First-principles data

compound, symmetry, system, functional, remark, result, measured
YBe2N2Cl, "P-6m2, #187", (0001) plane strained biaxially by -0.8%, DFT (PBE), -, "energy relative to the unstrained cell 1.840 meV/atom; mean in-plane stress, positive in tension -2.767 GPa", -
MoSSe, P-6m2, -, GFN1-xTB (tight binding), doubtful: it relaxed to a cell whose proportions differ from the given one's by over 8%; without LO-TO splitting, top optical phonon 390 cm-1, "MoSSe (Janus 2H-type monolayer, P3m1): highest zone-centre phonon = 444 cm⁻¹ (monolayer, 10 K, Raman)"
BiAuS2, "P3m1, #156", in the AuBiSe2 lattice, SCAN, -, density of states within about 0.2 eV of the Fermi level 0.232 states/eV per atom; mean Fermi velocity 3.761 10⁵ m/s, -
Y2Sc3Al2N7, R3m, +1% biaxial strain in the (0001) plane, DFT (PBEsol), -, lattice constant a 3.203 Å; lattice constant c 54.02 Å; density 4.824 g/cm³; mean distance to the nearest neighbour 2.231 Å; shortest distance from Y to its first shell of neighbours 2.346 Å; longest distance from Y to its first shell of neighbours 2.354 Å, -
V5CN4, "R-3m, #166", -, DFT (PBEsol), -, density of states within about 0.2 eV of the Fermi level 0.727 states/eV per atom, -
GaSe (gallium(II) selenide), "I4/mcm, #140", uniaxial strain ∥ [110]: -1.2%, DFT (PBEsol), -, volume 22.0 Å³/atom, unstrained GaSe (P63/mmc): volume = 24.24 Å³/atom (diffraction)
NbLuSe4, -, freestanding sheet, DFT (PBE), -, lattice constant a 3.706 Å; lattice constant b 6.632 Å; mean distance to the nearest neighbour 2.637 Å; height between the outermost atoms 3.218 Å; shortest distance from Se to its first shell of neighbours 2.593 Å; longest distance from Se to its first shell of neighbours 2.791 Å, -
LuAlO3 (LuAP), "R32, #155", -, HSE06@PBE, -, computed band gap 6.37 eV, -
TaHf2CN2, "Pm, #6", -, SCAN, -, density of states within about 0.4 eV of the Fermi level 0.264 states/eV per atom, -
AlInP2, "P-4m2, #115", in the GaAlP2 lattice, rVV10, -, bulk modulus 113 GPa, -
La2ScTiO6, P4/mmm, -, MACE-MPA-0 (machine-learned potential), -, volume 12.8 Å³/atom, -
SnGeO4, "P-421m, #113", -, r2SCAN meta-GGA, -, energy of formation -1.84 eV/atom, -